r2SCAN gives Chevrel-phase Mo3S4 (at 6 GPa) a lattice constant a of 9.037 Å, a lattice constant c of 10.71 Å, a density of 5.476 g/cm³, a mean distance to the nearest neighbour of 2.384 Å, a shortest distance from S to its first shell of neighbours of 2.378 Å and a longest distance from S to its first shell of neighbours of 2.451 Å. When Mo3S4 (R-3) at ambient pressure is measured, a = 9.2, c = 10.88 Å (diffraction). When Mo3S4 (R-3) at ambient pressure is measured, the density is 5.2 g/cm³ (X-ray density from lattice parameters).